First-principles data

HSE06 run on In₂Ga₄NP₄As [P1], +1% biaxial strain in the (100) plane finished: V/N = 20.8 Å³ per atom
r2SCAN run on fluorite-type PbF₂ finished: V/N = 17.3 Å³ per atom [measured: volume = 17.38 Å³/atom (diffraction)]
PBEsol run on TaAs2 [P6422] finished: lowest zone-centre optic mode frequency (negative when imaginary) = 67.07 1/cm
PBEsol run on Fe2Pd3Cu [P4/mmm] finished: net magnetic moment μ = 1.12 Bohr magnetons per atom
PBEsol run on MoCu₃ [P4/mmm] finished: DOS near EF (about ±0.2 eV) = 0.498 states/eV per atom, ⟨vF⟩ = 5.358 10⁵ m/s, ħω_p (directional average) = 6.605 eV, in-plane Drude plasma frequency = 7.449 eV, intraband plasma frequency ωp (E ∥ c) = 4.464 eV, directionally averaged resistivity–mean free path product = 8.185 10⁻¹⁶ Ω m²
PBEsol run on Y₃RhIn₂Al₃ [P-62m] (remark: without LO-TO splitting) finished: maximum zone-center phonon frequency (no LO-TO splitting) = 328 1/cm
PBEsol run on BaZnOS [P3m1] finished: lowest zone-centre optic mode frequency (negative when imaginary) = 79.63 1/cm, mean phonon thermal conductivity κph at a temperature of 300 K = 3.817 W m-1 K-1, lattice contribution to the thermal conductivity normal to the c axis at 300 K = 4.023 W m-1 K-1, c-axis phonon thermal conductivity κph at T = 300 K = 3.407 W m-1 K-1, average lattice thermal conductivity of the isotopically pure crystal at 300 K = 3.842 W m-1 K-1
vdW-DF-cx run on ZrWS₄ [P-6m2] finished: heat of formation = -1.23 eV/atom
HSEsol run on PbCd₃TeSSe₂ [Cm], on the lattice of PbZn3TeSSe2 (remark: doubtful: a control may not isolate what it is meant to, or may not be quite as described) finished: computed energy gap = 1.92 eV
PBEsol run on LiAlS₂ [P-4m2] finished: bulk modulus K = 52 GPa
SG4 run on hexagonal PtSn, -1.5% biaxial strain in the (0001) plane finished: DOS near EF (about ±0.2 eV) = 0.356 states/eV per atom, ⟨vF⟩ = 9.780 10⁵ m/s, strain energy Es = 7.813 meV/atom, average in-plane stress (tensile positive) = -4.268 GPa
HSE06 run on HgIn₄As₄O [R3m] finished: V/N = 26.5 Å³ per atom
HSE06 run on Sr₈RuRh₃ [Pm-3m] (remark: without LO-TO splitting) finished: maximum zone-center phonon frequency (no LO-TO splitting) = 149 1/cm
LDA run on ordered GaSe₀.₅S₀.₅ [P1] finished: V/N = 22.3 Å³ per atom
vdW-DF run on TaRuCu₂ [I4/mmm] finished: V/N = 14.5 Å³ per atom
HSE06 run on Lu₄C₃ [I-43d], on the lattice of Sc4C3 finished: computed Eg (direct) = 0.551 eV
HSE06 run on Pb₄AsI₅ [C2/m] finished: cell parameter a = 20.18 Å, lattice constant b = 4.542 Å, c = 9.135 Å, D_calc = 6.267 g cm⁻³, ⟨dNN⟩ = 3.132 Å, conventional unit cell angle β = 103.1 °
r2SCAN run on TiVPd₂Si₄ [P4/mmm] finished: cell parameter a = 4.072 Å, c = 6.568 Å, D_calc = 6.466 g cm⁻³, ⟨dNN⟩ = 2.587 Å
LDA run on HfNb₂O₄ [I4₁/amd] finished: DOS near EF (about ±0.4 eV) = 0.315 states/eV per atom
r2SCAN+rVV10 run on HfZrTaN₃ [C2/c] finished: heat of formation = -1.69 eV/atom
PBEsol run on ordered Sn₀.₈₇₅Ge₀.₁₂₅ [Cm] finished: V/N = 33.3 Å³ per atom
PET-MAD-S 1.6 (machine-learned potential) run on GaBNP [P3m1], at 4 GPa finished: V/N = 11.5 Å³ per atom
r2SCAN run on Co₃NiAl₄ [Im-3m] (remark: without LO-TO splitting) finished: maximum zone-center phonon frequency (no LO-TO splitting) = 389 1/cm
r2SCAN run on V₂GaC MAX phase, +2.4% uniaxial strain along [11-20] finished: DOS near EF (about ±0.2 eV) = 0.569 states/eV per atom, strain energy Es = 5.975 meV/atom, σ_uniaxial (tensile > 0) = 6.756 GPa
r2SCAN run on TiSiC₂ [P6₃mc] finished: lowest zone-centre optic mode frequency (negative when imaginary) = 107.1 1/cm, mean phonon thermal conductivity κph at a temperature of 300 K = 86.42 W m-1 K-1, lattice contribution to the thermal conductivity normal to the c axis at 300 K = 102.3 W m-1 K-1, c-axis phonon thermal conductivity κph at T = 300 K = 54.67 W m-1 K-1, average lattice thermal conductivity of the isotopically pure crystal at 300 K = 93.13 W m-1 K-1
LAK run on SnPb2SiO8 [C2/m], on the lattice of SnGe2SiO8 finished: computed energy gap = 2.55 eV
r2SCAN run on HfTaSi₂CGe₃ [Cm] finished: lowest zone-centre optic mode frequency (negative when imaginary) = 74.96 1/cm
HSE06 run on LaPt₂Ga [R-3m] finished: DOS near EF (about ±0.2 eV) = 0.445 states/eV per atom, ⟨vF⟩ = 6.762 10⁵ m/s
GAM run on Zr2Pd4HgAu [Cmmm] finished: computed energy gap = 0.00 eV
HSE06 run on L10 VPt, +2% biaxial strain in the (001) plane, other dimensions held (remark: without LO-TO splitting) finished: maximum zone-center phonon frequency (no LO-TO splitting) = 222 1/cm
HSE12+SOC run on Mg₃Ti₂Ru [P4/mmm] finished: computed energy gap = 0.00 eV
BEEF-vdW run on Y₃PtZn₂ [P4/mmm] finished: lowest zone-centre optic mode frequency (negative when imaginary) = 64.29 1/cm